DFT results

compound; symmetry; system; functional; remark; result; experiment
Cd3SnTe4; R-3m, #166; -; DFT-LDA; doubtful: it includes the strain energy of another functional's geometry; energy of formation -0.26 eV per atom; -
LiYSe2; P3m1, #156; -; v2-sregTM; -; mean electron mass 0.84 electron masses; -
CsClF2; C2/m, #12; -; r2SCAN meta-GGA; -; static permittivity 5.3; -
ordered Mg0.25Zn0.75S; P-43m, #215; -; DD-r²SCANH; -; calculated smallest direct gap 4.133 eV; Mg0.25Zn0.75S (alloy, P63mc): band gap 3.95 eV (film, 300 K, optical transmission)
K2InI5; C2, #5; -; HSE06 hybrid DFT; -; volume 51.6 Å³ per atom; -
NaAgCdSnS4; I-4; -; DFT (PBEsol); -; "shear modulus (Hill average) 12.61 GPa; Young's modulus (Hill average) 34.74 GPa; elastic constant C11 54.22 GPa; elastic constant C12 43.32 GPa; elastic constant C13 41.25 GPa"; -
TiVTa2O8; Imm2, #44; -; DFT (PBEsol); -; net moment 0.25 μB per atom; -
Pb3S2Se; C2/c, #15; -0.8% biaxial strain in the (001) plane; HISS+SOC; -; calculated band gap 0.25 eV; -
HfAuCu4; F-43m, #216; -; optB88-vdW; doubtful: it includes the strain energy of another functional's geometry; energy of formation -0.25 eV per atom; -
Sr2Pb4Sb3As; Cm, #8; -; DFT (PBEsol); -; mean distance from the Pb site to its first shell of neighbours 3.225 Å; -
Mg4PtCu; I422, #97; -; DFT-LDA; doubtful; density of states within about 0.2 eV of the Fermi level 0.439 states/eV per atom; -
Bi2Pd; Fm-3m; -; PET-OMAD-S (machine-learned potential); -; energy of formation -0.27 eV per atom; -
CsCl-type TiRu; -; -3% uniaxial strain along [111]; SevenNet-l3i5 (machine-learned potential); -; volume 14.6 Å³ per atom; unstrained TiRu (Pm-3m): volume 14.42 Å³/atom (diffraction)
Mg2ScPd2; C2/m, #12; +0.8% uniaxial strain along [001]; PET-OMAD-S (machine-learned potential); -; volume 17.3 Å³ per atom; -
fergusonite LuNbO4; C2/c; +2% biaxial strain in the (001) plane, other dimensions held; PET-MAD-S 1.6 (machine-learned potential); -; lowest optical phonon at the zone centre (negative if imaginary) 96.89 cm⁻¹; -
hexagonal InGaO3; P63/mmc, #194; -2.25% uniaxial strain along [11-20]; PET-OMat-S (machine-learned potential); -; volume 11.9 Å³ per atom; unstrained InGaO3 (P63/mmc): volume 11.42 Å³/atom (diffraction)